Simulation summary

| crystal | space group | system | method | remark | result | experiment |
|---|---|---|---|---|---|---|
| HgGa2Al2 | R-3m | - | r2SCAN+rVV10 | - | magnetic moment 0.00 μ_B/atom | - |
| monoclinic Li₂CaSnGeTe₄ | Cm, No. 8 | - | r2SCANh | - | E_form -0.86 eV/atom | - |
| tetragonal RuAl₂ | I4/mmm, No. 139 | - | Boltzmann transport at a constant relaxation time (r2SCAN's bands fitted to HSE06's, with spin-orbit coupling) | - | Seebeck coefficient at 600 K and an electron concentration of 10²⁰ cm⁻³ in the constant relaxation time approximation -343 μV/K; inertial (conductivity) effective mass at 600 K with 10²⁰ holes/cm³ 0.24 mₑ; CRTA Seebeck coefficient α at a p-type carrier density of 10²⁰ cm⁻³ and 600 K 153 μV/K; ratio of the maximum n-type power factor along the best axis to the worst-axis power factor at the same carrier concentration and 600 K 1.4; thermoelectric power factor (PF) anisotropy ratio, best/worst axis, with hole doping optimised for the best axis (T = 600 K) 1.6; n-type Nv*K* at 600 K and a carrier density of 10²⁰ cm⁻³ 7.2 | - |
| orthorhombic NdTiTaO₆ | Pna2₁, No. 33 | - | r2SCANh | 4f levels left out | calculated Eg (direct) 4.47 eV; bandgap calculated with spin–orbit coupling (SOC) 4.45 eV | - |
| monoclinic La₄TiNb₃VO₁₅ | C2/m, No. 12 | - | r2SCAN | - | ρ_calc 6.18 g cm⁻³; energy relative to competing phases 97 meV atom⁻¹; cohesive energy 6.87 eV/atom; density of states at the Fermi energy 0.13 per eV per atom | - |
| TaRu3B | Pm-3m | - | r2SCAN | - | calculated band-gap energy 0.00 eV | - |
| trigonal ZnGa₃ON₃ | P3m1, No. 156 | - | HSE06 | - | minimum vertical separation between the two lowest conduction bands near the CBM (HSE06, up to 5 eV) 2.31 eV | - |
| TaTe | P-6m2 | - | r2SCAN | - | E_form 0.19 eV/atom | - |
| tetragonal MgCdGe₂P₄ | I4̄, No. 82 | - | r2SCAN | - | ρ_calc 3.79 g cm⁻³; energy relative to competing phases 0 meV atom⁻¹; cohesive energy 3.30 eV/atom | - |
| triclinic Na₄MgFe₃(PO₄)₄ | P1̄, No. 2 | - | r2SCAN+U, with HSE06's ε∞ | - | total (electronic + ionic) dielectric constant 11.8 | - |
| hexagonal Ga₂TeSe | P6₃mc, No. 186 | - | HSE06 | - | calculated band-gap energy 1.24 eV | GaTe0.5Se0.5 (alloy, monoclinic, C2/m): band gap 1.8 eV (nanostructure, photoluminescence) |
| Mn4CuGa2 | I4/mmm | (107) surface | r2SCAN | - | E_surf 1.37 J/m2 | - |
| tetragonal Cd₂OSe | I4̄2d, No. 122 | - | r2SCAN | - | E_form -0.93 eV/atom | - |
| hexagonal RbBaSnNbO₆ | P6₃mc, No. 186 | - | Boltzmann equation in r2SCAN | - | off-diagonal share of the lattice thermal conductivity at room temperature from r2SCAN Boltzmann transport 22.00 %; κph anisotropy ratio (max/min, 300 K, r2SCAN-BTE) 1.16; lowest directional κL at room temperature (r2SCAN, phonon BTE) 1.69 W m⁻¹ K⁻¹; r2SCAN Boltzmann-equation mean phonon linewidth relative to frequency at room temperature 5.90 %; orientationally averaged κ_lat at room temperature from r2SCAN 1.8 W m⁻¹ K⁻¹ | - |
| BiInSnGeTe6 | R3 | - | HSE06 | - | calculated band-gap energy 1.18 eV | - |
| Mn2Al15C8 | P2/c | - | r2SCAN | - | E_form -0.15 eV/atom | - |